Computed values

| formula | symmetry | case | measured | functional | remark | result |
|---|---|---|---|---|---|---|
| RhPtSb | Pnma | (101) face | - | DFT-r2SCAN | - | surface energy 1.2 J/m² |
| MnGa3Nb11MoO36 | P1 | - | - | DFT-r2SCAN | - | formation energy per atom -2.6 eV per atom |
| Li2Tl2GeS4 | C222 | - | - | DFT-r2SCAN | - | r2SCAN-calculated ε_inf 5.12 |
| Sr4Zr4O11 | Pm | - | - | DFT-r2SCAN | - | shear modulus of elasticity 80 GPa; Young's modulus 202 GPa |
| Ti2Ga5Ge | P-4m2 | - | - | DFT-PBEsol | - | shear modulus of elasticity 84 GPa; Young's modulus 202 GPa |
| RbTi2W3N6 | P-6m2 | - | - | DFT-r2SCAN | the magnetic order is undecided | net magnetic moment μ 0.1 μ_B/atom |
| Ba23Sr6BeO30 | P1 | - | - | PBE0 | - | density 5.72 g/cc |
| La3Ge2Si | Cmcm | - | - | DFT-r2SCAN | - | bulk modulus B 68 GPa |
| Mg27Ni8TcO36 | P4/mmm | - | - | r2SCAN+U | - | formation energy per atom -2.6 eV per atom |
| CaSc2O4 | Fd-3m | - | - | DFT-r2SCAN | - | formation energy per atom -3.7 eV per atom |
| Ta8Os3Ir5Be3Al3Sn5 | R3m | - | - | DFT-r2SCAN | - | atomic volume 17 Å³ per atom |
| BaHgSe2 | Pnma | - | BaHgSe2 (Pmc21): band gap = 1.56 eV (optical diffuse reflectance spectroscopy) | DFT-HSE06 | - | calculated E_gap 2.6 eV |